Crystal  Space group  Case  Functional  Mean atomic volume [Å^3/atom]  experimental value
Ca4Zn2Al  R-3m  -  DFT-PBEsol  27  -
Re2AlGaSi2  P21/m  2/2 superlattice  r²SCAN-L  14  -
CrRh5  P4/mmm  -  DFT (r2SCAN)  13  -
Cs3RbK2Bi2  P3m1  -  DFT (r2SCAN)  53  -
ZrPd2Zn  P63/mmc  -  DFT-PBEsol  17  -
Cu3Au-type MnNi3  -  -  DFT (LDA)  10  volume = 11.60 Å³/atom (diffraction)
hexagonal divanadium nitride  -  -  DFT-PBEsol  10  -
Y2SnGe  C2/m  4 + 4 superlattice  DFT-PBEsol  24  -
B2AsP  P-4m2  1/1 superlattice  DFT (r2SCAN)  13  -
Pt2Ge2TeSe  P21  4/4 superlattice  DFT-PBEsol  19  -
Fe2CoPdNi4  P4/mmm  1/1 superlattice  DFT (r2SCAN)  12  -
LaNbVSi2C  P4/mmm  2/2 superlattice  MACE-MPA-0 (machine-learned potential)  17  -
CdZn5S6  R3  -  DFT-PBEsol  20  -
zinc-blende cadmium selenide  F-43m  -  hybrid DFT (HSE06)  29  CdSe (P63mc): volume = 28.05 Å³/atom (diffraction)
Hf2Ti2Fe3Ir  P4mm  2/2 superlattice  PET-OMat-S (machine-learned potential)  15  -
AlB2-type hafnium diboride  P6/mmm  -  DFT (r2SCAN)  10  volume = 9.90 Å³/atom (diffraction)
Ti6InSn  P21/m  2/2 superlattice  DFT (r2SCAN)  18  -
Fe2Co4ZnSi  P4/mmm  1/1 superlattice  DFT (LDA)  10  -
BaSr3In4As2P2  I4mm  1/1 superlattice  HISS  31  -
Cs2NiRhS4  P2/m  1/1 superlattice  DFT (r2SCAN)  22  -
Pd3Cd  P63/mmc  -  DFT-PBEsol  16  -
Pd2AlCu  Pmmm  3/3 superlattice  hybrid DFT (HSE06)  14  -
NbPt3  I4/mmm  -  DFT (r2SCAN)  16  NbPt3 (P21/m): volume = 15.35 Å³/atom (diffraction)
SrCaGe2N2  P4mm  1/1 superlattice  MACE-MPA-0 (machine-learned potential)  18  -